First-principles data

Crystal  Symmetry  Theory  Site-resolved spin magnetic moment of Yb [μB]  experiment
pyrochlore ytterbium titanate  -  r2SCAN  0.90  ordered moment 0.87 μB (for Yb, neutron powder diffraction)
YbAs (ytterbium arsenide)  Fm$\bar{3}$m  SCAN  0.00  ordered moment 0.82 μB (for Yb)